C6Al2Cl10N2S4 in P-1, at 1 GPa
functional: rVV10
volume: 20.5 Å³ per atom
experimental value: C6Al2Cl10N2S4 (P-1) at ambient pressure: volume = 22.63 Å³/atom (293 K, diffraction)

AlCo2Zr in Fm-3m, no. 225
functional: r2SCAN
net magnetization: 0.25 μ_B/atom
experimental value: saturation moment per atom = 0.1975 μB

ordered Ga0.75Al0.25P0.5As0.5 in Fmm2, no. 42, +1.5% biaxial strain in (100), no Poisson relaxation
functional: r2SCAN
calculated min. direct gap: 1.597 eV

PtInPb in P4/nmm
functional: PET-OMat-S (machine-learned potential)
volume: 24.6 Å³ per atom

ThCr2Si2-type As2BaPd2, at 4.5 gigapascals
functional: r2SCAN
average DOS within approximately ±0.2 eV of the Fermi level: 0.407 states/eV per atom

ordered Cd0.75Hg0.25S0.5Te0.5 in Pm, no. 6
functional: MACE-MPA-0 (machine-learned potential)
lowest optical-branch frequency at the BZ center (negative for an imaginary mode): 27.33 cm⁻¹

Al4Cu5 in I4/mmm, no. 139, -3% [100] uniaxial strain, lateral dimensions fixed
functional: WC
calculated band gap: 0.00 eV

AgTlVF6 in F-43m
functional: PET-OMat-S (machine-learned potential)
volume: 18.3 Å³ per atom

ClCs2F5NaV in I4mm, no. 107, ferromagnetic (110) planes stacked antiferromagnetically
functional: PBEsol
highest spin moment of any atom: 1.778 μB
energy relative to the ferromagnetically initialized configuration: -0.21 meV per V atom

AgY in Cmcm, no. 63
functional: optB88-vdW
formation energy per atom: -0.33 eV/atom
experimental value: AgY (Pm-3m): formation enthalpy = -53.6 kJ/mol

As3GaIn2 in C2/m, no. 12, +2% biaxial strain in (001), no Poisson relaxation
functional: HSE06
average DOS within approximately ±0.4 eV of the Fermi level: 0.264 states/eV per atom

Cr2Fe5Pd3 in P2/m, no. 10
functional: PBEsol
remark: doubtful
mean distance d_avg of the 12 nearest atoms from the Cr site: 2.549 Å

Al3Se2Te2 in C2/m, no. 12
functional: PET-OMat-S (machine-learned potential)
volume: 24.1 Å³ per atom

C4H6 in C2/m, no. 12
functional: TASK
average electron effective mass: 1.45 m_0

Al3Np in Pm-3m, no. 221, +4.5% [110] uniaxial strain, lateral dimensions fixed
functional: r2SCAN
remark: not the ground state
average DOS within approximately ±0.2 eV of the Fermi level: 0.522 states/eV per atom
Fermi-surface average of v_F: 4.997 10⁵ m/s
spin polarisation of the electronic states near the Fermi level: 12.29 %
highest spin moment of any atom: 3.673 μB
ΔE vs. the undeformed cell: -28.42 meV/atom
uniaxial stress (tension positive): 4.508 GPa
experimental value: Al3Np (Pm-3m): ordered moment = 1.3 μB (for Np, roughly, at a low temperature, by neutron diffraction and Mössbauer spectroscopy, on a polycrystal)

Cl2CoO2Pb2 in I4/mmm, no. 139
functional: r2SCAN+rVV10
formation energy per atom: -1.30 eV/atom

AlLa2Li3Sn4 in P-4m2, no. 115
functional: PET-OMAD-S (machine-learned potential)
bulk modulus B_0: 50 GPa

NiP2PdZr4 in Pm, no. 6
functional: PBEsol
volume: 17.0 Å³ per atom

CClN in R3m, no. 160
functional: rVV10
lowest optical-branch frequency at the BZ center (negative for an imaginary mode): 136.1 cm⁻¹

Co4RuZr in F-43m, no. 216, +2% biaxial strain in (001), no Poisson relaxation
functional: PBEsol+DMFT
calculated band gap: 0.00 eV

C8H6N2S6 in P2_1/c, no. 14, at 1 gigapascals
functional: rVV10
harmonic mean of the directional hole effective masses: 0.875 m_0

Ba2CrO6U in P4/mmm, no. 123, ordered, space group P4/mmm, 33% unlike pairs
functional: MACE-MPA-0 (machine-learned potential)
energy relative to the ordered Fm-3m structure: 68.27 meV/atom

CdO3Sn2 in Pmn2_1, no. 31, constrained to the Sn2MgO3 lattice
functional: HSE06+D3(BJ)
calculated band gap: 1.14 eV

RbKCdTe in F-43m
functional: optB88-vdW
lowest optical-branch frequency at the BZ center (negative for an imaginary mode): 46.43 cm⁻¹